DFT results

With r2SCAN, we obtain for Fe1 Rh2 Si1 in P4/mmm, #123 a magnetic polarization J of 0.85 T and a spin polarisation at the Fermi level of -36 %.
Calculations on B2 Cr1 Ga1 O6 in R-3, #148 with r2SCAN+U yield a magnetic polarization J of 0.41 T.
With r2SCAN, we obtain for Au2 Fe1 Pd5 in I4/mmm, #139 a magnetic polarization J of 0.44 T and a spin polarisation at the Fermi level of -55 %.
Calculations on Ag1 Ba2 O6 Rh1 in I4/m, #87 with r2SCAN yield a magnetic polarization J of 0.27 T and a spin polarisation at the Fermi level of 27 %.
Calculations on F7 Fr2 W1 in C2/c, #15 with r2SCAN+U yield a magnetic polarization J of 0.059 T.
With r2SCAN, we obtain for YSc2Au2 in P4/mbm a magnetic polarization J of 0.063 T and a spin polarisation at the Fermi level of -3 %.
Calculations on C15 GdNi2 with r2SCAN yield a magnetic polarization J of 1.80 T and a spin polarisation at the Fermi level of 19 %. As measured, GdNi2 (Fd-3m) has a saturation magnetisation of 1.696 T (MgCu2 type, 0 K).
With r2SCAN+U, we obtain for Li2HgPuCl8 in P2/m a magnetic polarization J of 0.15 T.
Calculations on Sc1 Ta1 Ti2 in P4/mmm, #123 with r2SCAN yield a magnetic polarization J of 0.16 T and a spin polarisation at the Fermi level of 7 %.
With r2SCAN+U, we obtain for Li2W(PO4)2 in P21/c a magnetic polarization J of 0.15 T.
With r2SCAN, we obtain for Al1 Co6 Hf5 in Immm, #71 a magnetic polarization J of 0.32 T and a spin polarisation at the Fermi level of 90 %.
With r2SCAN, we obtain for Cr2 Na3 S6 Sb1 in C2/m, #12 a magnetic polarization J of 0.30 T.
With r2SCAN, we obtain for As1 Cr1 Hf1 in P-62m, #189 a magnetic polarization J of 0.60 T and a spin polarisation at the Fermi level of 63 %.
With r2SCAN, we obtain for Ni3 Pt4 Si1 in I4/mmm, #139 a magnetic polarization J of 0.35 T and a spin polarisation at the Fermi level of -65 %.
Calculations on Ag3 Ca2 F8 in C2/m, #12 with r2SCAN yield a magnetic polarization J of 0.065 T and a spin polarisation at the Fermi level of -100 %.
With r2SCAN, we obtain for Ni14 Sn1 V1 in P4/mmm, #123 a magnetic polarization J of 0.40 T and a spin polarisation at the Fermi level of -74 %.
With r2SCAN+rVV10, we obtain for Y6PtSb2 in P-62m a magnetic polarization J of 0.20 T and a spin polarisation at the Fermi level of 31 %.
Calculations on Fe4O3F5 in Imm2 with r2SCAN+U yield a magnetic polarization J of 0.086 T.
Calculations on Ce1 Cu1 Sn1 in P6_3/mmc, #194 with r2SCAN yield a magnetic polarization J of 0.17 T and a spin polarisation at the Fermi level of 43 %. When it is measured, the saturation moment per atom is 0.3333 μB (in a saturating field, 5 K, VSM magnetisation at 80 kOe).
With r2SCAN, we obtain for B4 Cu1 Lu2 O10 in P2_1/c, #14 a magnetic polarization J of 0.078 T.
Calculations on Ca1 In2 La2 in P4/mbm, #127 with r2SCAN yield a magnetic polarization J of 0.073 T and a spin polarisation at the Fermi level of -1 %.
Calculations on Fe7Al in Fm-3m with r2SCAN yield a magnetic polarization J of 2.25 T and a spin polarisation at the Fermi level of -64 %.
Calculations on inverse Heusler Mn2NiGe with r2SCAN yield a magnetic polarization J of 0.11 T and a spin polarisation at the Fermi level of -12 %.
With r2SCAN+U, we obtain for Sr4NiTaO8 in Cmmm a magnetic polarization J of 0.060 T.
With r2SCAN, we obtain for Ga1 Ni2 Ru1 Sc4 in R-3m, #166 a magnetic polarization J of 0.061 T and a spin polarisation at the Fermi level of -6 %.
With r2SCAN+U, we obtain for Cl6 Cs1 Rb1 U1 in P-31c, #163 a magnetic polarization J of 0.068 T.
Calculations on Mn3 Ru1 in Cmcm, #63 with r2SCAN yield a magnetic polarization J of 0.82 T and a spin polarisation at the Fermi level of 20 %.
With r2SCAN+rVV10, we obtain for C12H12CuN8 in P-1, #2 a magnetic polarization J of 0.037 T.
Calculations on SrCa2P in R-3m with r2SCAN+rVV10 yield a magnetic polarization J of 0.063 T and a spin polarisation at the Fermi level of -4 %.
With r2SCAN, we obtain for AgAm5S8 in I-4 a magnetic polarization J of 1.16 T and a spin polarisation at the Fermi level of 100 %.
Calculations on Mn3 O16 Sn3 Te2 in Cm, #8 with r2SCAN+U yield a magnetic polarization J of 0.19 T.
With r2SCAN+rVV10, we obtain for Ca6 Sb1 Se4 in Cmcm, #63 a magnetic polarization J of 0.038 T and a spin polarisation at the Fermi level of 20 %.